First-principles data

With DFT-PBEsol, we obtain for GaFeO3 in R32 (+2.4% biaxial strain in the (11-20) plane) (remark: not the ground state) a magnetic moment per atom of 1.0 Bohr magnetons per atom. Experiment gives unstrained GaFeO3 (orthorhombic Pc2_1n, Pna21) a saturation moment per atom of 0.09 μB (ceramic, 5 K, vibrating sample magnetometry).
With DFT (LDA), we obtain for monoclinic aluminium trichloride in C2/m, monoclinic (-2.4% biaxial strain in the (001) plane) a hole effective mass m_h* harmonically averaged over directions of 1.476 m0.
With PET-MAD-S 1.6 (machine-learned potential), we obtain for a 2D form of HfSTe a lowest optical phonon frequency at Γ (imaginary shown as negative) of 95.96 cm-1.
Calculations on Mg3Zn2O5 in R-3m (at 2 GPa) with DFT-PBE yield a hole effective mass m_h* harmonically averaged over directions of 1.193 m0.
Calculations on rhombohedral ordered Al1.5Ga0.5O3 in R3, rhombohedral (at 4 GPa) with PET-OMAD-S+D3(BJ) (machine-learned potential) yield a volume of 9 Å^3/atom.
Calculations on rhombohedral gallium aluminum oxide GaAlO3 in R3c, rhombohedral (at 5 GPa) with DFT-PBEsol yield an electron effective mass of 0.34 m0.
Calculations on hexagonal dysprosium nickel aluminum sulfide Dy3NiAlS7 in P63, hexagonal with DFT-PBE yield a volume of 20 Å^3/atom.
With rigid-ion Morse (force field), we obtain for orthorhombic ordered Mg0.4Zn0.6O in Imm2, orthorhombic (-0.75% biaxial strain in the (001) plane) a volume of 12 Å^3/atom.
With DFT-PBE, we obtain for tetragonal Ta-Ru-Al compound TaRu2Al in P4/mmm, tetragonal a calculated bandgap of 0.0 eV.
Calculations on In4SeS3 in P-3m1 (-1% biaxial strain in the (0001) plane) with r²SCAN+D3(BJ) yield an electron effective mass of 0.17 m0.
Calculations on trigonal Mn-Fe-Ni compound MnFeNi in P3m1, trigonal with SevenNet-0 (machine-learned potential) yield a volume of 11 Å^3/atom.
Calculations on InAlO3 in R3c with RPBE yield an electron effective mass of 0.29 m0.
Calculations on MnFePtNi5 in Pmmm with DFT-PBE yield a magnetic moment per atom of 1.2 Bohr magnetons per atom.
Calculations on tetragonal ordered Zn2Sn0.5Si0.5O4 in I-4, tetragonal with rigid-ion Morse (force field) yield a volume of 12 Å^3/atom.
Calculations on rock-salt nickelous oxide with DFT-PBEsol (remark: not the ground state) yield an isotropic Poisson ratio (VRH) of 0.363, an isotropic aggregate V_P of 5.905 km/s, a transverse sound velocity v_t of the polycrystalline aggregate of 2.740 km/s and a Debye characteristic temperature from elastic data of 447.0 K. In the lab, it shows a Poisson's ratio of 0.28 (single crystal, 298 K), a longitudinal speed of sound of 6.6 km/s (293 K), a transverse speed of sound of 3.65 km/s (298 K) and a Debye temperature of 595 K (NaCl-type, T -> 0 K).
Calculations on SnSi11 in R3 with GFN1-xTB (tight binding) yield a bulk modulus B of 83 GPa.
With PBEsol+SOC, we obtain for alpha-moly disilicide (+1.5% biaxial strain in the (110) plane) a density of states N(E) averaged over approximately E_F ± 0.2 eV of 0.098 states/eV per atom.
With DFT-PBEsol, we obtain for hexagonal molybdenum monophosphide in P-6m2, hexagonal (at 4.5 GPa) a cell parameter a of 3.185 Å, a lattice parameter c of 3.164 Å, a mass per unit volume of 7.582 g cm⁻³, an average nearest-neighbor distance of 2.426 Å, a min. P–1NN distance of 2.426 Å and a distance from phosphorus to the furthest atom in its first coordination sphere of 2.426 Å. As measured, MoP (WC-type hexagonal, P-6m2) at ambient pressure has a = 3.226 Å (single crystal, 300 K, single-crystal X-ray diffraction). As measured, MoP (hexagonal, P-6m2) at ambient pressure has a density of 7.34 g/cm³ (298 K).
Calculations on Pb2AlNbO6 in P4/mmm (+1% biaxial strain in the (001) plane) with PET-OMAD-S+D3(BJ) (machine-learned potential) yield an E_strain of 2.624 meV/atom and a direction-averaged in-plane stress σ_ip (positive for tension) of 3.450 GPa.
Calculations on monoclinic platinum ruthenium nickel silicide PtRuNi2Si4 in Pm, monoclinic with DFT (LDA) yield a density of states N(E) averaged over approximately E_F ± 0.2 eV of 0.334 states/eV per atom.
Calculations on trigonal aluminium antimonate in P3121, trigonal (+1.5% biaxial strain in the (0001) plane) with PBE+D3 yield a calculated bandgap of 2.3 eV.
Calculations on a 2D form of tungsten(IV) selenide with GFN1-xTB (tight binding) (remark: without LO-TO splitting) yield a highest phonon wavenumber at q = 0 (without LO–TO splitting) of 310 cm-1.
Calculations on hexagonal cupric selenide (+1% uniaxial strain along [0001]) with PBE+D4 yield a density of states N(E) averaged over approximately E_F ± 0.4 eV of 0.332 states/eV per atom.
With DFT (LDA), we obtain for cubic ordered K0.5Rb0.5Au in Fm-3m, cubic (-2.4% biaxial strain in the (001) plane) a calculated bandgap of 0.0 eV.